Computed values

Within r2SCAN+rVV10, NiNbP2 (P63/mmc) is found to have a cell volume per atom of 13.9 Å^3/atom. Experimentally, NiNbP2 (Pnma) has a volume of 13.78 Å³/atom (diffraction).
The (100) face of LaIr2GaGe (P4/nmm, #129) (6.3 Å thin film) was studied in r2SCAN meta-GGA, where its specific surface energy equals 1.45 J m⁻².